EuTl$_{3}$ in No. 194 / r²SCAN+rVV10 / volume 28 Å³ per atom [measured: EuTl3 (Pm-3m): volume = 26.26 Å³/atom (diffraction)]
Be$_{4}$CdPt$_{5}$ in No. 123 / LDA / density 15.55 g/cm³ / energy above competing phases -10 meV/atom / states at Fermi level 0.16 per eV per atom
Ga$_{2}$In$_{6}$O$_{8}$Pt in No. 225 / r2SCAN / energy of formation -1.7 eV per atom
Sn2BiTe in R-3m, (10-14) surface / r²SCAN+rVV10 / surface energy 0.3 J/m²
GeK$_{2}$O$_{12}$Te$_{3}$ in No. 166 / r2SCAN / net moment 0.0 μB per atom
Ag16In15TaTe24Se8 in P1 / r²SCAN+rVV10 (remark: the magnetic order is undecided) / net moment 0.0 μB per atom
NaCl-type rubidium iodide / HSE06 / theoretical least direct gap 4.91 eV / theoretical band gap with spin-orbit coupling 4.57 eV [measured: band gap = 6.1 eV (rocksalt), band gap = 6.1 eV (rocksalt)]
HfSTe in No. 164 / r²SCAN+rVV10 / net moment 0.0 μB per atom
Ni$_{16}$Si$_{7}$Zr$_{6}$ G-phase / r2SCAN / shear modulus 109 GPa / Young's modulus 278 GPa
(100)-oriented Hf$_{3}$MgN$_{4}$ surface in No. 139 / r2SCAN / surface energy 1.6 J/m²
B$_{4}$Nb$_{2}$Ta in No. 71 / r2SCAN / energy of formation -0.8 eV per atom
(010)-oriented FeMgO$_{10}$Ti$_{4}$ surface in No. 38 / r²SCAN+U / adsorption energy of H2O on a metal or metalloid ion -1.02 eV / adsorption energy of NH3 on a metal or metalloid ion -1.06 eV / adsorption energy of H2O on a metal or metalloid ion less that of NH3 0.04 eV
Cu$_{2}$GeHgS$_{3}$Se in No. 8, substitutional titanium impurity at the copper site / the study of a defect (r²SCAN, against HSE06's band edges) / defect's formation energy in mid-gap, under the growth that favours it 1.69 eV
Nb$_{2}$O$_{4}$Sr in No. 57 / G0W0 from r²SCAN / theoretical band gap by G0W0 1.89 eV
Ba2Hf3S8 in C2/m / r²SCAN+rVV10 / bulk modulus 55 GPa
Ta8Al in I4/mmm / PBEsol / net moment 0.0 μB per atom
Dy$_{10}$Sb$_{3}$Sn$_{3}$ in No. 189 / r²SCAN+rVV10 / volume 27 Å³ per atom
Ge3Sb4O12 in I-43d / r²SCAN+rVV10 / energy of formation -1.6 eV per atom
(10$\bar{1}$8)-oriented B$_{4}$Rh$_{5}$ surface in No. 194 / r2SCAN / surface energy 2.1 J/m²
(110)-oriented AgLi$_{2}$Sn surface in No. 216, slab: large / r2SCAN / adsorption energy of Cl by r2SCAN -2.18 eV
Ge$_{3}$O$_{8}$Si in No. 154 / r2SCAN / volume 13 Å³ per atom
CuInMg$_{2}$Se$_{4}$ in No. 121 / r²SCAN+rVV10 / volume 25 Å³ per atom
Ba$_{4}$N$_{4}$Zr in No. 2 / HSE06 / theoretical least direct gap 1.81 eV / theoretical band gap with spin-orbit coupling 1.81 eV / density 5.72 g/cm³ / energy above competing phases 41 meV/atom
beta-strontium cyanamide / r²SCAN+rVV10 / theoretical band gap 3.5 eV
As$_{2}$Se$_{3}$ (arsenic selenide) in No. 166 / rev-vdW-DF2 / net moment 0.0 μB per atom
S$_{4}$N$_{2}$ (tetrasulfur dinitride) in No. 102 / r²SCAN+rVV10 / density 2.23 g/cm³ / energy above competing phases 439 meV/atom / cohesive energy 3.23 eV/atom [measured: S4N2 (phase not stated): density = 2.21 g/cm³]
(001)-oriented Te$_{2}$Ti$_{3}$ surface in No. 139 / r²SCAN+rVV10 / work function 4.1 eV
B$_{16}$MgNi$_{7}$O$_{32}$ in No. 5 / r²SCAN+U / bulk modulus 206 GPa
Y4GaN3 in P63/mmc / r2SCAN / bulk modulus 123 GPa
(112)-oriented Cu$_{4}$Mg$_{8}$Y surface in No. 139 / r2SCAN / surface energy 1.0 J/m²
AuCuSSe$_{2}$SiTeZn in No. 4 / r2SCAN / theoretical band gap 1.3 eV
C$_{3}$SiZr$_{4}$ in No. 194 / r2SCAN / energy of formation -0.9 eV per atom